DFT-PBEsol gives ordered MgAl0.5Ga1.5O4 (space group Cm, No. 8) a calculated band gap of 2.80 eV. WC predicts that ordered Ge1.5Si1.5N4 (space group Cc, No. 9) has a calculated band gap of 3.34 eV. HSE12 predicts that Cu2ZnGeSe4 (space group Fmm2) has a calculated band gap of 1.20 eV. In experiments on Cu2ZnGeSe4 (I-4), the band gap is 1.38 eV (powder, diffuse reflectance). DFT (LDA) predicts that a thin (100)-oriented layer of AuCuRb2Te2 (about 8 Å thick (on the ordered crystal's own axes)) has a calculated band gap of 1.26 eV. SOGGA gives the ordered Cd0.8Hg0.2S0.8Se0.2 (010) surface (space group Cm, No. 8) (4.2 Å film) a calculated band gap of 1.89 eV. hybrid DFT (HSE06) predicts that AsSc5Te5 (space group C2/m, No. 12) has a calculated band gap of 0.00 eV. hybrid DFT (HSE06) predicts that the Cu4Y3Zn2 (010) surface (space group C2/m, No. 12) (4.3 Å film) has a calculated band gap of 0.00 eV. r2SCAN-L predicts that CoIrTi (space group Imma, No. 74) has a calculated band gap of 0.00 eV. DFT (r2SCAN) predicts that the TiW8 (100) surface (space group I4/mmm, No. 139) (9.5 Å film) has a calculated band gap of 0.00 eV. HSEsol gives AgAlNiTi3 (space group I4/mmm, No. 139) a calculated band gap of 0.00 eV. MVS gives the (100) surface of LiSrBi (space group Pnma) (12.1 Å film) (remark: doubtful: the cells may differ in a second way, such as a distortion that only some of them made, so their differences needn't come from the stated change) a calculated band gap of 1.38 eV. DFT (LDA) predicts that B2Ir (space group Pmmn, No. 59) has a calculated band gap of 0.00 eV.